Calculated properties

GW (G0W0@PBE) run on α-GeTe finished: theoretical E_g^dir = 0.509 eV
DFT (PBEsol) run on ordered In0.25Ga0.75N (space group Cm), -3% biaxial strain in the (100) plane finished: theoretical E_g^dir = 0.976 eV; vs measured: In0.25Ga0.75N (alloy, wurtzite, P63mc): band gap 2.71 eV (film, spectroscopic ellipsometry)
DFT (PBEsol) run on Ta2LuYO8 (space group P2), +3% biaxial strain in the (001) plane, other dimensions held finished: theoretical E_g^dir = 4.342 eV
HSE06@PBE run on Ca2PCl (space group P3m1) finished: theoretical E_g^dir = 2.760 eV
WC run on MoW2O9 (space group Cmmm), -1% biaxial strain in the (010) plane finished: theoretical E_g^dir = 0.998 eV
PBE0@PBE run on Bi2Na2S3Te (space group Cm), +0.8% uniaxial strain along [100] finished: theoretical E_g^dir = 2.559 eV
DFT-LDA run on zinc-blende SnC (space group F-43m) finished: theoretical E_g^dir = 0.920 eV
GW (G0W0@PBE) run on TiSrO3 (space group R3m) finished: theoretical E_g^dir = 4.222 eV; vs measured: TiSrO3 (cubic perovskite, Pm-3m): smallest direct gap 3.77 eV (single crystal, 300 K, spectroscopic ellipsometry)
HSE06 hybrid DFT run on Na3AsP2H18 (space group P-3m1), +0.75% biaxial strain in the (10-10) plane finished: theoretical E_g^dir = 1.498 eV
DFT-LDA run on ordered Ge0.5Si2.5N4 (space group R-3m), -1% biaxial strain in the (0001) plane finished: theoretical E_g^dir = 2.457 eV
MS2 run on AlCoO3 (space group R-3), at 9 GPa finished: theoretical E_g^dir = 2.813 eV
HSE06 hybrid DFT run on cuprite (Cu2O) finished: theoretical E_g^dir = 2.085 eV; vs measured: band gap 2.1 eV (298 K)
mBJ run on Zn2HgBeTe4 (space group Pm), +4.5% biaxial strain in the (001) plane finished: theoretical E_g^dir = 1.330 eV
DFT-LDA run on Al2GaP3 (space group I-4m2) finished: theoretical E_g^dir = 1.708 eV
HSE06+D3(BJ) run on MgCd2HgTe4 (space group Cm), +1.2% uniaxial strain along [001] finished: theoretical E_g^dir = 1.486 eV
r2SCAN meta-GGA run on ordered Zr0.5Ti0.5O2 (space group P21/m) finished: theoretical E_g^dir = 3.287 eV; vs measured: Zr0.5Ti0.5O2 (alloy, Pbcn): band gap 3.65 eV (diffuse reflectance at room temperature)